Computed values

According to r2SCAN+SOC, Ca5LaN4(100) in C2/m, no. 12 (slab thickness = 15.2 Å) has a DOS near EF (about ±0.2 eV) of 0.336 states/eV per atom.
At the LDA level, Hg3InGa2Te3I3 in P31m, no. 157 shows a B0 of 35 GPa.
At the r2SCAN level, CaLa2Ru in C2/m shows a unit cell dimension a of 12.96 Å, a lattice parameter b of 3.981 Å, a c of 10.01 Å, a theoretical density of 5.389 g cm⁻³, an average nearest-neighbour interatomic distance of 2.887 Å and a conventional-cell β of 90.23 deg.
According to PBEsol, the neutral V_{Sn} defect in Ba3Sn2BiO9 in P-3m1, no. 164 (30-atom supercell, referenced to the pure elements) (remark: doubtful: a missing or small moment may come from starting with too little spin, or none) has a defect formation energy of 8.79 eV.
At the r2SCAN level, rocksalt SrPo shows a calculated band-gap energy of 2.01 eV.
At the BEEF-vdW level, the Au_{Ru} defect (site 2 of 2) in six-layer hexagonal BaRuO3 (1 out of 6) (remark: doubtful: it includes the strain energy of another functional's geometry) shows a substitution energy E_sub of 2.94 eV.
According to rev-vdW-DF2, Pt7PdGe3Si5 in Pm, no. 6 has a DOS near EF (about ±0.4 eV) of 0.269 states/eV per atom.
At the r2SCAN level, the neutral V_{Ti} defect (14-fold site) in Ti4Fe5Al in P4/mmm, no. 123 (40 atoms per supercell) shows a largest displacement of a host atom of 0.139 Å.
According to r2SCAN, the Ga_{Zn} defect in Sr3CoZnO6 in R-3c, no. 167 (1 out of 4) has a DOS near EF (about ±0.4 eV) of 0.266 states/eV per atom, a spin polarisation of the electronic states near the Fermi level of -91.61 %, a net μ_spin per cell of 3 μ_B and a highest spin magnetic moment among all atomic sites of 0.683 μ_B.
According to HISS+SOC, MgPb4Se5 in C2/m, no. 12 has a calculated band-gap energy of 0.67 eV.
According to HSEsol, tetragonal WB has a calculated band-gap energy of 0.00 eV. Experiment gives it a band gap of 0 eV (a metal, no gap).
According to PET-OMAD-S (machine-learned potential), the (100) surface of Cd4ZnS5 in Imm2 (6.1 Å film) has a specific surface energy of 0.45 J m⁻².
According to SevenNet-0 (machine-learned potential), Hf2ZrTiPd4Ge8 in I4mm has a B0 of 126 GPa.
At the HISS+SOC level, TaNbSi(110) in Fmmm, no. 69 (slab thickness = 8.8 Å) shows a DOS near EF (about ±0.2 eV) of 0.445 states/eV per atom.
According to MACE-MPA-0+D3(BJ) (machine-learned potential), KAsF6(010) in C2/m, no. 12 (slab thickness = 11.5 Å) has a specific surface energy of 0.20 J m⁻².
At the HSE06 level, Sc3O in R-3c, no. 167 shows a DOS near EF (about ±0.4 eV) of 0.743 states/eV per atom.
At the SOGGA level, BaSr5TiO8 in P4/mmm, no. 123 (middle impurity pair) shows a defect pairing energy (negative when pairing is favourable) of -0.006 eV.
At the HSE06 level, Mg3ZnHf4N8 in C2 shows a theoretical density of 7.237 g cm⁻³, an average nearest-neighbour interatomic distance of 2.060 Å, a unit cell dimension a of 6.774 Å, a lattice parameter b of 9.642 Å, a c of 6.776 Å and a conventional-cell β of 90.03 deg.
According to PBEsol, SrTiSb2 in R-3m, no. 166 has an atomic volume of 27.2 A^3/atom.
At the r2SCAN level, MgNi2Al in P4/mmm shows a DOS near EF (about ±0.2 eV) of 0.519 states/eV per atom and an average Fermi velocity of 4.927 10⁵ m/s.
According to PBEsol+D3(BJ), Sr4SbTe2Cl(100) in I4/mmm, no. 139 (slab thickness = 9.8 Å) has an EA of 1.85 eV.
At the PET-OMAD-S+D3(BJ) (machine-learned potential) level, Bi3Sb3S4Te5 in P1, no. 1 (remark: without LO-TO splitting) shows a top zone-centre optical mode of 231 cm^-1.
According to PET-OMat-S (machine-learned potential), the Mg_{In} defect (site 4 of 4) in In4Ga4As7Sb in Pm, no. 6 (1 out of 8) has a substitution energy E_sub of -0.24 eV.
At the SevenNet-0 (machine-learned potential) level, Pb4CdSeS2Te2 in C2/m shows an atomic volume of 29.4 A^3/atom.